{"compound": "Mg3Zn3P4", "space_group": "P-43m", "method": "MACE-MPA-0 (machine-learned potential)", "formation energy per atom [eV atom⁻¹]": -0.29}
{"compound": "Ir5NiCu4", "space_group": "P3m1", "method": "SevenNet-0 (machine-learned potential)", "formation energy per atom [eV atom⁻¹]": 0.09}
{"compound": "MgAu₅P", "space_group": "P4/mmm", "method": "PET-OMat-S (machine-learned potential)", "formation energy per atom [eV atom⁻¹]": -0.16}
{"compound": "ZrTa₂WC₄", "space_group": "C2/m", "method": "SOGGA11", "formation energy per atom [eV atom⁻¹]": -0.79}
{"compound": "Ti₄N₅", "space_group": "C2/m", "method": "PBEsol", "formation energy per atom [eV atom⁻¹]": -1.66}
{"compound": "Cu₅Ir", "space_group": "P4/mmm", "method": "PBEsol", "formation energy per atom [eV atom⁻¹]": 0.09}
{"compound": "Ag2ZnSnSe3Te", "space_group": "Cm", "method": "HSE06", "formation energy per atom [eV atom⁻¹]": -0.42}
{"compound": "WCuAl", "space_group": "Imma", "method": "WC", "remark": "doubtful: it includes the strain energy of another functional's geometry", "formation energy per atom [eV atom⁻¹]": -0.09}
{"compound": "Hf5In2N3", "space_group": "R-3m", "method": "BEEF-vdW", "remark": "doubtful: it includes the strain energy of another functional's geometry", "formation energy per atom [eV atom⁻¹]": -1.09}
{"compound": "TiTa2VC3", "space_group": "R3m", "method": "PBEsol", "formation energy per atom [eV atom⁻¹]": -0.65}
{"compound": "Zr4TiC2Se", "space_group": "P-6m2", "method": "r²SCAN+rVV10", "formation energy per atom [eV atom⁻¹]": -0.93}
{"compound": "Y2FePt3Si4", "space_group": "P-4m2", "method": "PBEsol", "formation energy per atom [eV atom⁻¹]": -1.06}
{"compound": "Cu₅Ge", "space_group": "R32", "method": "RPA@PBEsol", "remark": "doubtful: it includes the strain energy of another functional's geometry", "formation energy per atom [eV atom⁻¹]": -0.02}
{"compound": "HfZr₂Pt₂NiAl₃", "space_group": "Imm2", "method": "HSE06", "remark": "doubtful: it includes the strain energy of another functional's geometry", "formation energy per atom [eV atom⁻¹]": -1.05}
{"compound": "WFe₂Zn", "space_group": "P4/mmm", "method": "PET-OMat-S (machine-learned potential)", "remark": "doubtful: it relaxed to a cell whose proportions differ from the given one's by over 8%", "formation energy per atom [eV atom⁻¹]": 0.14}
{"compound": "CaMg₂S₃", "space_group": "C2/m", "method": "WC", "remark": "doubtful: it includes the strain energy of another functional's geometry", "formation energy per atom [eV atom⁻¹]": -1.73}
{"compound": "TiNbPd₈", "space_group": "P4/m", "method": "r2SCAN", "formation energy per atom [eV atom⁻¹]": -0.43}
{"compound": "CrFe₅Pd", "space_group": "R3m", "method": "SevenNet-l3i5 (machine-learned potential)", "formation energy per atom [eV atom⁻¹]": -0.04}
{"compound": "NbIr₂Co", "space_group": "Ama2", "method": "r2SCAN", "formation energy per atom [eV atom⁻¹]": -0.44}
{"compound": "TiNi₄In₃", "space_group": "I4/mmm", "method": "r2SCAN", "formation energy per atom [eV atom⁻¹]": -0.26}
{"compound": "Cd₆BeS₃Te₄", "space_group": "R3m", "method": "PBEsol", "formation energy per atom [eV atom⁻¹]": -0.42}
{"compound": "Ag₂P₂S₇", "space_group": "C2/m", "method": "TPSS", "remark": "doubtful: it includes the strain energy of another functional's geometry", "formation energy per atom [eV atom⁻¹]": 0.13}
{"compound": "Fe₃Co", "space_group": "Immm", "method": "RPA@PBEsol", "remark": "doubtful: it includes the strain energy of another functional's geometry", "formation energy per atom [eV atom⁻¹]": -0.09}
{"compound": "H₄CrNBr₃", "space_group": "P6₃", "method": "r2SCAN", "formation energy per atom [eV atom⁻¹]": -0.77}
{"compound": "ZrVCu₂Sn₄", "space_group": "P4mm", "method": "r2SCAN", "formation energy per atom [eV atom⁻¹]": -0.06}
{"compound": "Ta3W2Nb3", "space_group": "Imm2", "method": "r2SCAN", "formation energy per atom [eV atom⁻¹]": -0.02}
{"compound": "Co6NiPd", "space_group": "Pm", "system": "Pm order with 56% unlike pairs", "method": "PBEsol", "formation energy per atom [eV atom⁻¹]": 0.04}
{"compound": "Ta₃TiO₈", "space_group": "I4̄2m", "method": "WC", "remark": "doubtful: it includes the strain energy of another functional's geometry", "formation energy per atom [eV atom⁻¹]": -2.81}
{"compound": "Ti₂Cu₃", "space_group": "I4/mmm", "method": "PBEsol", "formation energy per atom [eV atom⁻¹]": -0.08, "experimental value": "formation enthalpy -46.8 kJ/mol, or -0.09701 eV/atom (calorimetry)"}
{"compound": "VNi₅Cu₂", "space_group": "I4/mmm", "method": "SevenNet-0 (machine-learned potential)", "formation energy per atom [eV atom⁻¹]": -0.09}
{"compound": "BaNiPdP4", "space_group": "I-4m2", "method": "r2SCAN", "formation energy per atom [eV atom⁻¹]": -0.74}
{"compound": "SrAu2GeS2Se2", "space_group": "P21212", "system": "P21212 order with 54% unlike pairs", "method": "SevenNet-0 (machine-learned potential)", "formation energy per atom [eV atom⁻¹]": -0.69}